FeNiGe4 (Cmmm) | optB88-vdW | calculated band gap: 0.00 eV
V2MnGeN (I4/mcm) | PBEsol | magnetic moment: 0.40 μB per atom
wurtzite GaP (P63mc), (11-20) surface, 3.8 Å film | PET-OMAD-S+D3(BJ) (machine-learned potential) | surface energy: 0.97 J/m²; vs expt.: GaP (F-43m): surface energy = 1.5 J/m² (single crystal, (110) face, indentation bend fracture)
In3PAs2 (Pm), tellurium at the phosphorus position (site 1 of 2), 1 in every 4 substituted | LDA (remark: doubtful: it includes the strain energy of another functional's geometry) | substitution energy: 0.34 eV
Cu6Zn5Ge (P2/m), neutral Cu vacancy (next to 4 Cu, 1 Ge and 7 Zn), 24-atom cell, from the pure elements | r2SCAN | formation energy: 0.47 eV
MgCd4S2Se3 (Cm), nitrogen at the sulfur position (next to 4 Cd), 1 in every 6 substituted | r2SCAN | substitution energy: 4.19 eV
MnZnF4 (P2_1/c), (010) face, 4.8 Å thick film | PBEsol+SOC (remark: not the ground state) | magnetic moment: 0.83 μB per atom
BaSrSn2Se4 (P2/m) | AM05 | calculated widest gap near the Fermi level: 0.969 eV | calculated gap between filled and empty levels: 0.969 eV
WMo3N2 (P-4m2), neutral Mo vacancy (site 3 of 3), 24-atom cell | r2SCAN | density of states within about 0.4 eV of the Fermi level: 0.528 states/eV per atom
RhIn2 (Fm-3m) | PBEsol+DMFT | calculated band gap: 0.00 eV
BaCaHgBi2 (Cmc2_1), (010) face, 9.3 Å thick film | SevenNet-l3i5 (machine-learned potential) | surface energy: 0.30 J/m²
Nb2PtNi (P4/mmm), Pd substituting for Ni, 1 in 8 | LDA (remark: doubtful: it includes the strain energy of another functional's geometry) | substitution energy: -0.32 eV
Pd5CdP (P4/mmm), sulfur at the phosphorus position, 1 in every 4 substituted | PBEsol+DMFT | largest lasting moment of a d shell in the paramagnet: 0.017 μB | largest instantaneous moment of a d shell: 0.682 μB
Sc2Co3In (P6_3/mmc) | PBEsol | formation energy: -0.28 eV per atom
Zr2RhAu6 (C2/m), (001) face, 18.7 Å thick film | PET-OMat-S (machine-learned potential) | surface energy: 1.43 J/m²
stannite Cu2ZnGeS4 (I-42m), Fe substituting for Cu, 1 in 10 | r2SCAN | lattice constant a: 5.285 Å | lattice constant c: 10.65 Å | mean distance from the doped site to its 4 nearest neighbours: 2.283 Å | change in volume per atom: 0.393 %
bismuth selenobromide (BiSeBr) (P6_3mc), 2D slab, 1 ML | HSE06+D3 | cleavage energy: 0.18 J/m²
Ba4N2HBr (R-3m), (11-20) face, 6.0 Å thick film | PET-OMAD-S (machine-learned potential) | surface energy: 0.54 J/m²
WReTe4 (P-1), 2D slab, number of layers: 2 | LDA | calculated band gap: 0.00 eV
ZrFe3B2 (P6/mmm) | r2SCAN | lattice constant a: 4.777 Å | lattice constant c: 3.245 Å
MnAl2 (Cmcm) | PBEsol | net spin moment of the cell: 19.67 μB | largest spin moment on one atom: 1.808 μB
Tl4PbTe3 (I4/mcm) | r2SCANh | calculated widest gap near the Fermi level: 0.755 eV | calculated gap between filled and empty levels: 0.755 eV; vs expt.: band gap = 0.19 eV (tetragonal, single crystal, ellipsometry / UV-vis diffuse reflectance)
Sr6Pt2Au (P-31m), (11-20) face, 7.4 Å thick film | r2SCAN | surface energy: 0.62 J/m²
tantalum disulfide (TaS2), nitrogen at the sulfur position in a sheet, x_N = 12.5% | PBEsol (remark: doubtful) | work function: 5.11 eV